[DFT (PBEsol)] BaPbHf₂O₆ [Amm2, no. 38]: effective mass of electrons = 0.95 m0
[DFT (r2SCAN)] rock salt ScAs: compression modulus = 92 GPa
[DFT (PBEsol)] Ag₂CdSiSe₄ [Aem2, no. 39]: effective mass of electrons = 0.07 m0
[SevenNet-0 (machine-learned potential)] Pb2TiSnO6 [P4/mmm]: G_VRH = 84.34 GPa, E_VRH = 216.7 GPa, elastic stiffness c11 = 276.9 GPa, elastic stiffness c12 = 115.6 GPa, elastic stiffness c13 = 108.3 GPa, elastic stiffness c33 = 289.5 GPa
[DFT (PBE)] Sr₂MgOsO₆ [Fm3̄m, no. 225], shear strain of +4.5% between the [110] and [001] directions: calculated band gap = 0.00 eV
[DFT (r2SCAN)] MoN [P6₃/mmc, no. 194]: volume = 10.0 Å^3/atom; vs measured: MoN (P63mc): volume 10.01 Å³/atom (diffraction)
[PBE0] Cs₂NaCoF₆ [R3̄m, no. 166], +0.5% biaxial strain parallel to (0001): largest local spin magnetic moment μ_spin = 3.309 μB
[PBE+D3(BJ)] CuI [P3m1, no. 156], -1% biaxial strain parallel to (0001): calculated band gap = 1.55 eV; vs measured: unstrained CuI (F-43m): band gap 3.1 eV (approximate value)
[rev-vdW-DF2] rock salt BN: energy relative to the P63/mmc phase = 1738 meV atom⁻¹
[DFT (PBEsol)] cubic GeTiO₃: density = 4.935 g cm⁻³, mean nearest-neighbor separation = 2.080 Å, a = 3.842 Å, mean distance d_avg of the 12 nearest atoms from the Ge site = 2.716 Å
[DFT (LDA)] HfVN2 [P4/mmm] (remark: not the ground state): net magnetization = 0.09 μB per atom
[DFT (PBEsol)] In₃AsSb₂ [I4/mmm, no. 139], -3% biaxial strain parallel to (001): calculated band gap = 0.00 eV
[DFT (PBEsol)] tetragonal Fe2As [P4/nmm]: near-Fermi-level density of states (DOS, window half-width ≈ 0.2 eV) = 0.939 states/eV per atom, spin polarization ratio near the Fermi energy = -71.67 %, largest local spin magnetic moment μ_spin = 2.442 μB; vs measured: ordered moment 2.05 μB (Cu2Sb type, for Fe, site M(II))
[DFT (r2SCAN)] MnVO₄ [Imma, no. 74]: largest local spin magnetic moment μ_spin = 3.650 μB
[DFT (PBEsol)] NbW4 [Fmmm], -2% uniaxial strain along [010]: near-Fermi-level density of states (DOS, window half-width ≈ 0.2 eV) = 0.415 states/eV per atom, strain energy per atom = 7.319 meV atom⁻¹, uniaxial stress σ (positive in tension) = -7.173 GPa
[rev-vdW-DF2] Ge₂Sc₂Te₅ [P3̄m1, no. 164], P3̄m1 ordering, 14% unlike pairs: calculated band gap = 0.00 eV